We ran DFT-HSE06 on Cs2PdH3Cl (No. 38) and found that its theoretical band gap is 3.57 eV.

We ran DFT-PBEsol on RuIrGe2 (No. 26) and found that its theoretical band gap is 0.00 eV.

Experiment gives SnS (Pnma) at ambient pressure a band gap of 1.01 eV (powder, diffuse reflectance spectroscopy). We ran PBE0 on SnS (tin monosulfide) (No. 36) (at a pressure of 2 GPa) and found that its theoretical band gap is 1.60 eV.

When MgCd2Zn3Se6 (No. 156) (cell parameters taken from MgCd2Zn3S6) is calculated with DFT-HSE06, the theoretical band gap is 2.17 eV.

When WCl6 (tungsten hexachloride) (No. 148) (at a pressure of 8 GPa) is calculated with revM11, the theoretical band gap is 6.90 eV.

When Cs3Rb3H3BrCl2 (Cm) is calculated with AM05, the theoretical band gap is 3.25 eV.

We ran PBEsol+SOC on BaFeSeO6 (No. 149) (cell parameters taken from BaFeTeO6) (remark: doubtful) and found that its theoretical band gap is 0.22 eV.

We ran GW (G₀W₀@r2SCAN) on ordered Sn0.8Ge0.2S0.8Se1.2 (No. 156) and found that its theoretical band gap is 0.79 eV.

When Bi3SbS3Te3 (No. 6) is calculated with PBEsol0, the theoretical band gap is 1.35 eV.

We ran GW (G₀W₀@HSE06) on PbTiS3 (No. 99) and found that its theoretical band gap is 1.53 eV.

We ran DFT-HSE06 on AuAgIn4 (No. 10) (cell parameters taken from AuAgSn4) and found that its theoretical band gap is 0.00 eV.

When ordered Ga0.4Al0.6As0.6Sb0.4 (No. 44) (-1.5% equibiaxial strain in (001)) is calculated with DSH, the theoretical band gap is 1.52 eV.